First-principles data

We ran PBEsol+DMFT on a (010) film of LaRu2B2 (about 9 Å thick) and found that its largest long-lived d-shell local moment in the paramagnetic state is 0.143 μB, its largest instantaneous d-shell moment m_inst is 1.520 μB and its QP mass enhancement is 1.136. When a Sn_{Hf}^0 center (site 2 of 3) in Hf5C3Sn2 (P-1) (30-atom host supercell) is calculated with OFR2, the near-Fermi-level density of states (DOS, window half-width ≈ 0.4 eV) is 0.309 states/eV per atom. When Ti2TlInSn2 (Pm) is calculated with r²SCAN-L, the near-Fermi-level density of states (DOS, window half-width ≈ 0.4 eV) is 0.593 states/eV per atom. When a Ru_{i}^0 center in Y3Ru3Zn8 (C2/m) (28-atom host supercell) is calculated with PBEsol, the near-Fermi-level density of states (DOS, window half-width ≈ 0.4 eV) is 0.586 states/eV per atom. When Ca3Mg2Ga4 (C2/m) is calculated with PBEsol, the minimum nearest-neighbour distance is 2.602 Å. We ran HSE06 on a (101) slab of Pt5Zn4Ga (P4/mmm) (8.4-Å-thick slab) (remark: doubtful: the cells may differ in a second way, such as a distortion that only some of them made, so their differences needn't come from the stated change) and found that its near-Fermi-level density of states (DOS, window half-width ≈ 0.2 eV) is 0.233 states/eV per atom. We ran r²SCAN+rVV10 on a (11-20) slab of palladium monotelluride (PdTe) (R3m) (11.0-Å-thick slab) and found that its near-Fermi-level density of states (DOS, window half-width ≈ 0.2 eV) is 0.417 states/eV per atom. When a H_{i}^0 center in CaRh3Ga2 (P6/mmm) (36-atom host supercell) is calculated with r²SCAN+D3(BJ)-ATM, the near-Fermi-level density of states (DOS, window half-width ≈ 0.4 eV) is 0.499 states/eV per atom. When Sr2Zn2In5Ga (Amm2) is calculated with PET-OMat-S (machine-learned potential), the G_VRH is 20.90 GPa, the E_VRH is 53.33 GPa, the Γ-point frequency of the computational cell's topmost phonon branch is 204.9 cm-1, the excess enthalpy over a mechanical mixture of I4mm SrZnIn3 and I4mm SrZnGa3 is -1.496 meV atom⁻¹, the Poisson's ratio (Hill) is 0.276 and the longitudinal wave speed cL in a polycrystal is 3.328 km s⁻¹. When Re substituting for Al in Cr2AlC MAX phase (P63/mmc) (1 in 8) is calculated with PBEsol, the near-Fermi-level density of states (DOS, window half-width ≈ 0.4 eV) is 0.858 states/eV per atom, the spin polarization P close to the Fermi level is 0.67 %, the total magnetization of the cell is 0.211 μB and the maximum atom-resolved spin moment is 0.347 μB. We ran r2SCAN on a (10-10) slab of GaBiTe2 (R-3m) (3.8-Å-thick slab) and found that its average nearest-neighbor distance ⟨dNN⟩ is 2.818 Å, its geometric slab thickness excluding atomic radii is 3.855 Å and its minimum nearest-neighbour distance is 2.593 Å. We ran rVV10 on La2PbI2 (P-3m1) and found that its calculated bandgap energy is 0.17 eV. When U3Ga5 (Cmmm) is calculated with HSE06, the near-Fermi-level density of states (DOS, window half-width ≈ 0.4 eV) is 0.839 states/eV per atom. We ran HSE06 on Na3HClF (C2/m) and found that its enthalpy of formation is -1.59 eV atom⁻¹. When a Va_{B}^0 center in YB (R-3m) (28-atom host supercell) is calculated with HSE06, the near-Fermi-level density of states (DOS, window half-width ≈ 0.4 eV) is 0.572 states/eV per atom. We ran r2SCAN on the (110) surface of Sc5Bi4Te (I4/m) (13.2 Å film) and found that its E_surf is 0.79 J m⁻². We ran r2SCAN on a (100) slab of copper indium sulfide (CuInS2) (Pnma) (19.2-Å-thick slab) and found that its E_surf is 0.38 J m⁻². We ran optB88-vdW on a (010) slab of LiC2HO2 (P-1) (9.4-Å-thick slab) and found that its E_surf is 0.45 J m⁻². When a (010) slab of Al2AsSb (R-3m) (9.5-Å-thick slab) is calculated with PBEsol (remark: doubtful), the near-Fermi-level density of states (DOS, window half-width ≈ 0.2 eV) is 0.392 states/eV per atom. When NbCo3NiAg (R3m) is calculated with PBEsol, the volume per atom is 12.2 A^3/atom. We ran r2SCAN on a (11-20) slab of RbMgSbBr6 (P312) (14.1-Å-thick slab) and found that its CBM depth below vacuum is 3.85 eV. When lead(II) sulfide (PbS) (P63/mmc) is calculated with LDA, the volume per atom is 25.4 A^3/atom. As measured, PbS (Fm-3m) has a volume of 26.15 Å³/atom (diffraction). We ran PET-OMAD-S (machine-learned potential) on VMo (Fd-3m) and found that its volume per atom is 14.1 A^3/atom. We ran HSE06+D3(BJ) on a sheet of Zr2PS2 (R-3m) (number of layers: 1) and found that its near-Fermi-level density of states (DOS, window half-width ≈ 0.2 eV) is 0.308 states/eV per atom.